Formula; Symmetry; System; Theory; Remark; Result; expt.
SbP5; Cm; -4.5% biaxial strain in the (001) plane; HSE06+D3(BJ); -; density of states within about 0.2 eV of the Fermi level 0.104 states/eV per atom; -
Sn8IrNi; C222, #21; -; SevenNet-0 (machine-learned potential); -; volume 23.6 Å³ per atom; -
Cu2MoI6; R-3; -; rev-vdW-DF2; -; formation energy -0.41 eV per atom; -
TiTa2Sr3O9; P-3m1, #164; -1.6% axial strain in the [11-20] direction; mBEEF; -; volume 12.7 Å³ per atom; -
AgFeO4; I-4, #82; +0.8% equibiaxial strain in (100); PBEsol+DMFT; -; "largest lasting moment of a d shell in the paramagnet 0.854 μB; largest instantaneous moment of a d shell 1.881 μB"; -
Ag2B2S2TeSe; C2, #5; -; rev-vdW-DF2; -; hole mass (harmonic mean over directions) 0.516 m_e; -
Zr2HfSTe5; Cm, #8; +1% equibiaxial strain in (001); r2SCAN+D3(BJ); -; "density of states within about 0.2 eV of the Fermi level 0.161 states/eV per atom; energy relative to the unstrained cell 0.823 meV/atom; mean in-plane stress, positive in tension 0.499 GPa"; -
Ni3WV3Si5; R3m, #160; -; DFT-PBEsol; -; volume 14.0 Å³ per atom; -
Pd2CuSn4; R-3m; -; DFT-HSE06; -; "density of states within about 0.2 eV of the Fermi level 0.292 states/eV per atom; shear modulus (Hill average) 34.45 GPa; Young's modulus (Hill average) 91.51 GPa; elastic constant C11 125.1 GPa; elastic constant C12 71.02 GPa; elastic constant C13 66.05 GPa"; -
SnLa2SrO6; R3, #146; -; DD-PBE0; -; calculated band gap 5.63 eV; -
Pt2RhFe3; P3m1, #156; using the Ru3RhPt2 cell parameters; DFT-r2SCAN; -; "mean distance to the nearest neighbour 2.627 Å; mean distance from the Fe site to its 12 nearest neighbours 2.669 Å"; -
Ni2PtCoSi4; Pm, #6; uniaxially strained by +2% along [100], zero transverse strain; DFT-r2SCAN; -; "density of states within about 0.2 eV of the Fermi level 0.263 states/eV per atom; uniaxial stress, positive in tension 5.893 GPa"; -
C12H12Cl12; P-1, #2; -; r2SCAN+rVV10; -; "density 1.956 g/cm³; mean distance to the nearest neighbour 1.377 Å; lattice constant a 7.184 Å; lattice constant b 7.536 Å; lattice constant c 9.525 Å; mean distance from the Cl site to its first shell of neighbours 1.788 Å"; -
alpha-tantalum hemicarbide; -; -1.5% equibiaxial strain in (10-10); DFT-HSE06; doubtful; mean Fermi velocity 5.197 10⁵ m/s; -
Al2CuRu; Imm2, #44; -; DFT-PBEsol; -; "density 6.744 g/cm³; mean distance to the nearest neighbour 2.543 Å; lattice constant a 2.981 Å; lattice constant b 7.852 Å; lattice constant c 4.599 Å; mean distance from the Ru site to its 12 nearest neighbours 2.686 Å"; -
BiTe; F-43m; -; RPA@r2SCAN; -; formation energy 0.35 eV per atom; BiTe (P-3m1): formation enthalpy = -34 kJ/mol (298 K, EMF of concentration cells)
strontium superoxide (SrO4); P2/m, #10; -; rev-vdW-DF2; -; density of states within about 0.2 eV of the Fermi level 1.218 states/eV per atom; -
CsLi2I3; P-4m2; -; SevenNet-0 (machine-learned potential); -; formation energy -1.46 eV per atom; -
ZrBaN2; R-3m, #166; +1.6% equibiaxial strain in (10-10); DFT-PBEsol; -; "mean Fermi velocity 3.032 10⁵ m/s; energy relative to the unstrained cell 7.677 meV/atom; mean in-plane stress, positive in tension 5.122 GPa"; -
Sn6H16O4P2; P-1; -0.75% biaxial strain in the (100) plane; HSE06+D3; -; "longest distance from Sn to its first shell of neighbours 1.714 Å; strain normal to the (100) plane 0.630 %"; -
Pt3V2S4Se6; P3m1, #156; +1.5% equibiaxial strain in (0001); r2SCAN+D3(BJ); -; "lattice constant a 3.637 Å; lattice constant c 26.26 Å; density 7.117 g/cm³; mean distance to the nearest neighbour 2.464 Å; shortest distance from Pt to its first shell of neighbours 2.418 Å; longest distance from Pt to its first shell of neighbours 2.496 Å"; -
Zn4RhIrSr2; Amm2, #38; -; vdW-DF3-opt2; doubtful: it includes the strain energy of another functional's geometry; formation energy -0.35 eV per atom; -
Sn4Pd; Ccce, #68; +3% axial strain in the [100] direction; vdW-DF-C09; -; volume 24.6 Å³ per atom; unstrained Sn4Pd (Ccce): volume = 23.55 Å³/atom (diffraction)
SnNiCo; F-43m, #216; -; MS-PBEl; "not the ground state; doubtful"; volume 15.7 Å³ per atom; SnNiCo (P63/mmc): volume = 12.76 Å³/atom (diffraction)